First-principles data

## MgHgO$_2$ (R-3m, no. 166)
MACE-MPA-0 (machine-learned potential) results
volume: 14 Å³ per atom

## BeHg$_2$ZnTe$_4$ (R3m, no. 160)
MACE-MPA-0 (machine-learned potential) results
remark: without LO-TO splitting
top optical phonon: 459 cm⁻¹

## Cr$_5$Al (P4/mmm, no. 123)
r²SCAN results
remark: doubtful
energy of formation: -0.1 eV per atom

## TaO (R-3m), at 8 GPa
r²SCAN results
density of states within about 0.2 eV of the Fermi level: 0.391 states/eV per atom
mean Fermi velocity: 8.404 10⁵ m/s

## Co$_4$Al$_2$InGe (Pmmm, no. 47)
r²SCAN results
energy of formation: -0.2 eV per atom

## Cr$_3$Co$_4$Zn (R-3m, no. 166)
BEEF-vdW results
remark: doubtful: it includes the strain energy of another functional's geometry
energy of formation: 0.1 eV per atom

## 1T-TaS$_2$
rVV10 results
volume: 20 Å³ per atom
experiment: TaS2 (Fmm2): volume = 35.06 Å³/atom (diffraction)

## Ga4AlInN2As4 (P1)
PBEsol+D3(BJ) results
density of states within about 0.4 eV of the Fermi level: 0.057 states/eV per atom

## CdGeN2 (I-4m2)
rev-vdW-DF2 results
energy of formation: 0.8 eV per atom

## AuAlSnS4 (I-4)
HSE results
remark: without LO-TO splitting
top optical phonon: 445 cm⁻¹

## Sn$_2$PtSSe$_5$ (P3m1, no. 156)
B3LYP results
calculated smallest direct gap: 1.941 eV

## BiSbF$_6$ (Amm2, no. 38)
LDA results
mean electron mass: 1.12 electron masses

## ScInZn$_2$Rh$_2$O$_8$ (C2/m, no. 12)
MACE-MPA-0 (machine-learned potential) results
energy of formation: -1.7 eV per atom

## CaScCu$_2$Ge$_2$ (P-3m1, no. 164)
r2SCAN-L results
volume: 18 Å³ per atom

## Pb$_4$CGe$_3$ (P-4m2, no. 115), -3% (001) biaxial strain
HSEsol results
calculated band gap: 0.0 eV

## Cs2AlCl5 (P4/mmm)
HSE results
lowest optical phonon at the zone centre (negative if imaginary): -123.1 cm⁻¹

## elpasolite Cs$_2$NaLuBr$_6$ (Fm-3m, no. 225)
N12 results
remark: without LO-TO splitting
top optical phonon: 175 cm⁻¹

## Hg$_3$Sb$_2$AsP$_3$ (P31m, no. 157)
HSE12s+SOC results
calculated band gap: 0.2 eV

## BaCaZn$_2$Ge$_2$ (P-3m1, no. 164)
r²SCAN results
density of states within about 0.2 eV of the Fermi level: 0.164 states/eV per atom
Drude plasma energy (mean over directions): 1.514 eV
Drude plasma energy (in the basal plane): 1.751 eV
resistivity times mean free path, ρλ (mean over directions): 86.78 10⁻¹⁶ Ω m²
resistivity times mean free path, ρλ (in the basal plane): 67.54 10⁻¹⁶ Ω m²

## Sr3P2 (P-3m1)
HSE03 results
calculated smallest direct gap: 1.657 eV

## ZrCuIn (F-43m, no. 216), in the ZrAuIn lattice
HSEsol results
remark: without LO-TO splitting
top optical phonon: 179 cm⁻¹

## strontiofluorite (SrF$_2$)
DD-PBE0 results
calculated band gap: 12.2 eV

## La$_3$P$_2$O (Immm, no. 71)
MACE-MPA-0 (machine-learned potential) results
remark: without LO-TO splitting
top optical phonon: 260 cm⁻¹

## V$_5$Pt (Cmmm, no. 65), in the Ta$_5$Pt lattice
r²SCAN results
remark: doubtful; without LO-TO splitting
top optical phonon: 392 cm⁻¹

## Fe4RuIrAl6 (I4/mmm)
PBEsol+SOC results
net moment: 0.2 μB per atom

## LaTaN2O (Pmc21)
vdW-DF3-opt2 results
hole mass (harmonic mean over directions): 1.399 m_e

## Ta$_2$WMo$_3$ (Amm2, no. 38)
rVV10 results
remark: doubtful: it includes the strain energy of another functional's geometry
energy of formation: -0.1 eV per atom

## CaNbO$_3$ (R3c, no. 161)
MACE-MPA-0 (machine-learned potential) results
lowest optical phonon at the zone centre (negative if imaginary): 144.2 cm⁻¹

## Ba$_2$SnI$_6$ (C2/m, no. 12), in the Sr$_2$SnI$_6$ lattice
r2SCAN+rVV10 results
lowest optical phonon at the zone centre (negative if imaginary): 27.06 cm⁻¹

## LaPdIn$_2$Si (Imm2, no. 44)
LDA results
energy of formation: -0.6 eV per atom

## YScAu$_2$O$_6$ (P2/m, no. 10)
SevenNet-0 (machine-learned potential) results
volume: 14 Å³ per atom

## Ti2WMoS2Se6 (Pmm2), +2% biaxial strain in the (010) plane
rVV10 results
density of states within about 0.4 eV of the Fermi level: 0.605 states/eV per atom
energy relative to the unstrained cell: 8.897 meV/atom
mean in-plane stress, positive in tension: 3.257 GPa